alpha-PbO2-type SnO₂(110), 3.7 Å film by BEEF-vdW => computed smallest direct gap 1.867 eV [experiment: SnO2 (Pbcn): band gap 3.74 eV (film, optical transmission)]
Li₄SrAs₂ in R3̄m by r2SCAN => effective mass of electrons 0.41 m0
ordered GaTe₀.₅S₀.₅ in C2/m, 2D slab, 2 layers by HSE06+D3 => cleavage energy E_cl 0.18 J/m2
ordered RbAsS₀.₅Se₁.₅ in P1, neutral Se-on-S antisite, 32-atom cell, from the pure elements by PET-MAD-S 1.6 (machine-learned potential) => E_f 0.15 eV
Sc4FeGa3 in P4/mmm, (110) surface, 4.5 Å film by PBEsol => workfunction 3.39 eV
InTeS2 in R-3m, (11-20) surface, 3.8 Å film by PBEsol => computed E_gap 0.00 eV
Mg₇Ga₄ in P6̄m2, neutral Mg self-interstitial, 33-atom cell, Mg-rich by HSE06 (remark: doubtful: it includes the strain energy of another functional's geometry) => E_f 0.80 eV
Na2AgBi3ZrS8 in C2/m by PBEsol => direction-averaged hole mass m_h (harmonic mean) 0.307 m0, Ag₃Bi₃ZrS₈–Na₃Bi₃ZrS₈ mixing energy (R3̄m endmembers as reference) 7.728 meV/atom
Mg2ZnO3 in P-3m1, neutral H interstitial, 24-atom cell by PBEsol (remark: doubtful) => net spin magnetization integrated over the cell 0.124 Bohr magnetons, maximum atom-resolved spin moment 0.018 Bohr magnetons
BSe in Fmm2, sheet, 2 layers by HISS (remark: doubtful) => effective mass of electrons 0.28 m0
Hf₂Nb₃C₅ in C2/m, Mo atom occupying a Nb lattice site (site 1 of 2), 1 in 9 by r2SCAN => a-axis length 5.549 Å, length of lattice vector b 3.204 Å, c 13.22 Å, mean distance between the dopant and its 6 nearest neighbours 2.252 Å, volume change per atom -0.593 %
MnPdP in P6̄2m, neutral interstitial H, 27-atom cell by r2SCAN => N(E) within ~0.4 eV of E_F 0.551 states/eV per atom, spin polarization near the Fermi level -10.73 %, net spin magnetization integrated over the cell 25.93 Bohr magnetons, maximum atom-resolved spin moment 3.198 Bohr magnetons
CaAgGe₂(110) in Pnma, 9.2 Å film by HISS => workfunction 4.13 eV
ordered Cd₀.₃₇₅Zn₀.₆₂₅Se₀.₅Te₀.₅ in R3m by HSE06 (remark: doubtful: it includes the strain energy of another functional's geometry) => E_form -0.67 eV/atom
ordered Hf₀.₅Zr₀.₅GeO₄ in P1̄ by SevenNet-l3i5 (machine-learned potential) => shear modulus (VRH average) 99.54 GPa, Young's modulus (Voigt–Reuss–Hill average) 256.3 GPa, frequency of the highest optical mode at Γ in the computed cell 770.6 cm^-1, ZrGeO₄–HfGeO₄ mixing energy (P21/c endmembers as reference) 0.467 meV/atom, isotropic Poisson ratio (VRH) 0.287, longitudinal sound speed in the polycrystalline material 7.086 km/s
LaOs2B2 in Fddd, neutral La-on-Os antisite, 30-atom cell, from the pure elements by r2SCAN => E_f 2.06 eV